Calculated properties

Crystal; Symmetry; System; Functional; Volume per atom [A^3/atom]; observed
Co3Ge7; Im-3m; -; DFT-r2SCAN; 14.4; -
NiTiTe4; P-3m1; -; r²SCAN+rVV10; 25.0; -
AuI; P42/ncm; -; r²SCANh; 35.2; volume = 32.48 Å³/atom (diffraction)
MgAl2Se4; P2; -; r²SCAN+rVV10; 23.4; -
CrGe3; Pmma; -; DFT-r2SCAN; 20.2; -
KBaLaTi2ReO9; P3m1; -; r²SCAN+U; 12.4; -
LuGaO; P-3; -; DFT-r2SCAN; 15.8; -
Pt2CuGe; I4/mmm; -; DFT-r2SCAN; 14.2; -
Rb3SbTe4; Cmc2_1; -; r²SCAN+rVV10; 41.5; -
Cu4WO5; C2/m; -; DFT-r2SCAN; 12.9; -
Sc6Si; P-1; spin polarization neglected; DFT-r2SCAN; 22.9; -
CrMoO4; I4_1md; -; DFT-HSE06; 10.5; -
spinel-type beryllium phosphorus nitride; -; -; DFT-HSE06; 7.5; -
ZrWO5; P4/nmm; -; r²SCAN+rVV10; 14.0; -
MgCr2ZrTe5; C2/m; -; r²SCAN+rVV10; 26.5; -
BiCoMn2O6; P2_1/c; -; r²SCAN+U+rVV10; 11.2; -
Sc2Sn2O5; R-3m; -; r²SCAN+rVV10; 13.5; -
ScNi2Pd4; P2_1/m; -; DFT-r2SCAN; 14.2; -
Mn2WO7; P2_1/c; -; r²SCAN+U+rVV10; 9.9; -
Nb2FeCo; Cm; -; DFT-r2SCAN; 14.5; -
ordered Ge0.75Si0.25; R-3m; -; DFT-r2SCAN; 21.6; -
Sc2Ge5; Pmm2; -; DFT-r2SCAN; 20.7; -
Na4SrLa3Ta2V6O24; P1; -; DFT-r2SCAN; 11.5; -
scandium niobate; I4_1md; -; DFT-r2SCAN; 11.9; -